compound & symmetry & case & functional & remark & result & measured \\
\hline
titanium dioxide(B) & C2/m & +0.5% uniaxial strain along [001] & HSE06 hybrid DFT & - & computed energy band gap 4.37 eV & TiO2 (TiO2 (B), C2/m): band gap 3.0 eV (n-type) \\
CsAs & Cmcm & - & r2SCAN meta-GGA & doubtful: the k-mesh, or the interpolation on it, may be too coarse & density of states within about 0.2 eV of the Fermi energy 0.475 states/eV per atom; mean Fermi velocity ⟨vF⟩ 3.764 10⁵ m/s & - \\
GaAl3N4 & Pm & - & WC & - & computed energy band gap 3.51 eV & GaAl3N4 (alloy, P63mc): band gap 5.2 eV (film, doped, 295 K, photoluminescence) \\
Sn3Pb3S2Se4 & C2 & +1% biaxial strain in the (010) plane & PET-OMat-S (machine-learned potential) & - & volume per atom 28.4 Å^3/atom & - \\